Calculated properties

[r2SCAN+D3(BJ)] TiSSe (No. 156): volume = 20.4 Å³ per atom
[HSE06] MgLa2ZrO6 (No. 148) (remark: without LO-TO splitting): top optical phonon = 712 cm⁻¹
[N12] K2Be2PAs (P-6m2): volume = 21.0 Å³ per atom
[PET-OMat-S (machine-learned potential)] KRb3Sr4BiAs3 (I4mm): highest zone-centre vibration of the computed cell = 154.7 cm⁻¹, energy of mixing from KRb3Sr4Bi4 and KRb3Sr4As4 in the I4mm structure = 9.624 meV/atom
[HISS] InSbSe3 (No. 36): computed band gap = 0.82 eV [experimental value: InSbSe3 (α, orthorhombic): band gap 1.1 eV]
[LDA] ordered NbNiSi0.5Ge0.5 (No. 74): density of states within about 0.4 eV of the Fermi level = 0.692 states/eV per atom
[MACE-MPA-0 (machine-learned potential)] CaMgPtGaO6 (No. 146): elastic Debye temperature = 416.1 K
[WC] YGa3 (No. 221): density of states within about 0.2 eV of the Fermi level = 0.402 states/eV per atom, mean Fermi velocity = 7.653 10⁵ m/s
[PBEsol] antifluorite Mg2Ge: bulk modulus = 53 GPa [experimental value: bulk modulus 54.6 GPa (single crystal, from measured single-crystal elastic constants)]
[PET-MAD-S 1.6 (machine-learned potential)] Cu2HgSiSe4 (No. 121): volume = 22.6 Å³ per atom
[PBEsol] Ba2NiZnAs2 (No. 187): energy of formation = -0.75 eV per atom
[rVV10] SnClBr3 (Cc): energy of formation = -0.92 eV per atom